Q: What does r²SCAN give for intermetallic ScNiGa2 [No. 63]?
A: The volume is 15.3 Å³ per atom.
Measurements on it find a volume of 15.59 Å³/atom (diffraction).

Task: estimate the r²SCAN result for Mg2Ge2SbP3 [No. 5].
Answer: volume 24.1 Å³ per atom

Task: estimate the r²SCAN+U result for the lithium vanadium fluoride Li2VF5 [No. 15].
Answer: volume 10.4 Å³ per atom

Q: What does r²SCAN give for tetragonal Pt2Si?
A: The volume is 15.4 Å³ per atom.
In the lab, it shows a volume of 15.49 Å³/atom (diffraction).

Task: estimate the r²SCAN+rVV10 result for the rubidium lithium antimonide RbLi2Sb [No. 59].
Answer: volume 29.1 Å³ per atom

Q: What does r²SCAN give for NaLaTa2O7 [I-4m2]?
A: The volume is 14.7 Å³ per atom.

Task: estimate the r²SCAN+rVV10 result for the calcium indium arsenide Ca3In2As4 [No. 58].
Answer: volume 25.5 Å³ per atom

Q: What does r²SCAN+rVV10 give for MgAgBi [F-43m]?
A: The volume is 24.4 Å³ per atom.

Q: What does r²SCAN give for the titanium vanadium silicide Ti3V2Si3 [No. 193]?
A: The volume is 14.3 Å³ per atom.

Task: estimate the r²SCAN result for the niobium chromium carbide Nb2Cr2C3 [No. 12].
Answer: volume 11.1 Å³ per atom

Task: estimate the r²SCAN result for A-type Sc2O3.
Answer: volume 11.0 Å³ per atom
When Sc2O3 (Ia-3) is measured, the volume is 11.96 Å³/atom (diffraction).

Q: What does r²SCAN give for InPS4 [No. 82]?
A: The volume is 25.0 Å³ per atom.
When it is measured, the volume is 23.87 Å³/atom (diffraction).

Q: What does r²SCAN give for Ba3In2O6 [I4/mmm]?
A: The volume is 17.4 Å³ per atom.
Experiment gives it a volume of 17.29 Å³/atom (diffraction).

Q: What does r²SCAN give for TlAlO2 [Fd-3m]?
A: The volume is 16.0 Å³ per atom.
Experimentally, TlAlO2 (R-3m) has a volume of 14.90 Å³/atom (diffraction).

Task: estimate the r²SCAN result for Fe4Sr2GeP3 [No. 38].
Answer: volume 18.1 Å³ per atom

Task: estimate the r²SCAN+rVV10 result for CsKO2H2 [No. 4].
Answer: volume 15.8 Å³ per atom

Q: What does r²SCAN give for NdGa [Cmcm] (no spin)?
A: The volume is 26.4 Å³ per atom.
Experiment gives NdGa (Cmcm) a volume of 26.04 Å³/atom (diffraction).

Task: estimate the r²SCAN result for intermetallic MgRh2Sn [No. 225].
Answer: volume 15.5 Å³ per atom

Q: What does r²SCAN give for Mg6SiO8 [Fm-3m]?
A: The volume is 9.6 Å³ per atom.

Task: estimate the r²SCAN result for intermetallic Mg2PdAg [No. 123].
Answer: volume 16.9 Å³ per atom

Task: estimate the r²SCAN result for the copper zinc aluminum telluride CuZn2AlTe4 [No. 121].
Answer: volume 28.0 Å³ per atom

Q: What does r²SCAN+rVV10 give for alpha-SnS [No. 62]?
A: The volume is 24.6 Å³ per atom.
In the lab, it shows a volume of 24.31 Å³/atom (diffraction).

Task: estimate the r²SCAN+rVV10 result for mullite-type Al5O9B.
Answer: volume 10.9 Å³ per atom
Experimentally, it has a volume of 10.91 Å³/atom (diffraction).

Q: What does HSE give for the bismuth scandium oxide BiScO3 [No. 161]?
A: The volume is 13.9 Å³ per atom.
Measurements on BiScO3 (C2) find a volume of 13.73 Å³/atom (diffraction).